Computed values

Calculations on CuHfNS (space group R-3m) with TASK yield a computed band gap of 1.52 eV.
Calculations on CoMgO₃ (space group R-3) with GGA-PBEsol yield a computed band gap of 0.00 eV.
Calculations on Al₂Ga₃NP₄ (space group Cm) with HISS yield a computed band gap of 2.13 eV.
Calculations on the (110) surface of MgNi₂Zr (space group Fm-3m) (6.6 Å film) with GGA-PBEsol yield a computed band gap of 0.00 eV.
With HSEsol, we obtain for a two-dimensional structure of HfPtSe₆Sn (space group Cm) (1 layer) a computed band gap of 1.54 eV.
With HSE06+D3(BJ), we obtain for a sheet of MgV2O2F8 (space group C2/m) (3 layers) a computed band gap of 5.45 eV.
Calculations on ZrIBr (space group Cm) with r²SCAN+D3(BJ)-ATM yield a computed band gap of 0.44 eV.
With r²SCAN, we obtain for Pb₄S₂Se₃Sn (space group Cm) a computed band gap of 0.41 eV.
With GGA-PBEsol, we obtain for the (11-20) surface of Ga₄NP₃ (space group P3m1) (5.5 Å film) a computed band gap of 1.13 eV.
Calculations on BaAlGaO4 (space group P63) with HSE yield a computed band gap of 5.25 eV.
With r²SCAN, we obtain for the (010) surface of Al₄As₄InP (space group Cm) (6.1 Å film) a computed band gap of 0.74 eV.
With HSE12s+SOC, we obtain for a film with its surfaces parallel to the (11-20) planes of CTaTiZn (about 9 Å thick (on the ordered crystal's own axes), with Al for the outermost Ti) a computed band gap of 0.00 eV.
With r²SCAN+D3(BJ)-ATM, we obtain for Ag₂SrTe₂ (space group C2/c) a computed band gap of 1.42 eV.
Calculations on gold (Au) (space group R-3m) with HSE yield a computed band gap of 0.00 eV. In the lab, Au (Fm-3m) shows a band gap of 0 eV (a metal, no gap).
With HSE03, we obtain for the (11-20) surface of AgInSe2 (space group R3m) (6.5 Å film) a computed band gap of 1.37 eV. Experimentally, bulk AgInSe2 (chalcopyrite, I-42d) has a band gap of 1.24 eV (direct).
With HSE, we obtain for the (100) surface of CoScZr₂ (space group Pnma) (15.4 Å film) a computed band gap of 0.00 eV.